Calculated properties

At the PET-MAD-S 1.6 (machine-learned potential) level, ZrWSn<sub>2</sub>S<sub>8</sub> (C2/m, #12) shows a bulk modulus of 38 GPa.

At the r2SCAN+rVV10 level, SrCoZn<sub>6</sub> (P4/mmm, #123) shows a volume of 17.8 Å³ per atom.

According to vdW-DF-cx, LaAuCuGa (R3m) has a density of states within about 0.2 eV of the Fermi level of 0.636 states/eV per atom and a mean Fermi velocity of 4.081 10⁵ m/s.

According to DFT (r2SCAN), Y<sub>2</sub>S<sub>2</sub>Te (Immm, #71) has a density of 4.051 g/cm³, a mean distance to the nearest neighbour of 2.794 Å, a lattice constant a of 4.197 Å, a lattice constant b of 5.355 Å, a lattice constant c of 13.48 Å and a mean distance from the Y site to its 6 nearest neighbours of 2.843 Å.

According to hybrid DFT (HSE06), tungstic oxide (Pnma, #62) (remark: doubtful) has a volume of 13.5 Å³ per atom. In the lab, WO3 (P21/c) shows a volume of 13.22 Å³/atom (diffraction).

According to HSE12s, L12 Ni3Fe (Pm-3m) has a volume of 11.5 Å³ per atom. Experiment gives it a volume of 11.14 Å³/atom (diffraction).

According to DFT (PBEsol), InGa<sub>3</sub>Al<sub>3</sub>As<sub>7</sub> (R3m, #160) has a formation energy of -0.33 eV per atom.

According to DFT (LDA), ordered Cd<sub>0.75</sub>Zn<sub>0.25</sub>O (R3m, #160) (remark: doubtful: it includes the strain energy of another functional's geometry) has a formation energy of -1.28 eV per atom.

At the r2SCAN+rVV10 level, GeHgSeTe (P-6m2) shows a formation energy of 0.06 eV per atom.

According to optB86b-vdW, CsCuI2 (P4/nmm) has a theoretical band gap of 0.38 eV.

At the DFT (PBEsol) level, NbPdS<sub>2</sub> (P-6m2, #187) shows a formation energy of -0.87 eV per atom.

At the PET-OMAD-S (machine-learned potential) level, Ba2Pt (R-3m) shows a formation energy of -0.54 eV per atom.